First-principles data

TPSS run on ZrTa2W2C5 in Imm2 (remark: doubtful: it includes the strain energy of another functional's geometry) finished: ΔH_f = -0.4 eV/atom
PBE+D3(BJ) run on hexagonal tantalum ditelluride (TaTe₂) in P6₃/mmc, no. 194 finished: mass density = 9.366 g/cm3, avg. NN distance r_NN = 2.789 angstrom, cell parameter a = 3.625 angstrom, cell length c = 13.59 angstrom, mean distance between the tellurium site and the 3 closest atoms = 2.789 angstrom [experimental value: TaTe2 (monoclinic, C2/m): density 9.4 g/cm³ (298 K)]
r2SCAN meta-GGA run on monoclinic RuNiSi₂ in P2₁, no. 4 finished: average volume per atom = 12 A^3/atom
DFT (PBEsol) run on Ni5Ge3 in C2/c, -2% uniaxial strain along [001] finished: computed band gap = 0.0 eV
PBE+D3(BJ) run on HfTe5 in Cmcm, -1% biaxial strain in the (010) plane finished: E(ε) − E(0) = 2.507 meV/atom, direction-averaged in-plane stress σ_ip (positive for tension) = -1.084 GPa
DFT (PBE) run on Ta3AlC2 in P63/mmc, -2% uniaxial strain along [1-100] finished: average strain perpendicular to the loading direction = 0.463 %
PET-OMat-S (machine-learned potential) run on orthorhombic ZrVSi₄ in F222, no. 22 finished: bulk modulus B = 143 GPa
SevenNet-l3i5 (machine-learned potential) run on monoclinic WMoRu₃Co₃ in Pm, no. 6 finished: shear modulus (VRH average) = 64.58 GPa, E_VRH = 179.6 GPa
HSE06 hybrid DFT run on SnGeO₄, atomically thin sheet, uniaxial strain ε_xx = +0.8%, x ∥ shortest lattice vector finished: E_vac − E_CBM = 5.1 eV
HSEsol run on SnSeS in P1 finished: computed band gap = 1.4 eV [experimental value: SnSeS (alloy, P-3m1): band gap 1.59 eV (nanostructure, diffuse reflectance)]
PBE0@PBE run on zirconium disulfide (ZrS₂), atomically thin sheet finished: E_vac − E_CBM = 4.5 eV
PBE+D3(BJ) run on rhombohedral AlBiO₃ in R3̄, no. 148, (0001) in-plane biaxial strain of +1.2% finished: average volume per atom = 14 A^3/atom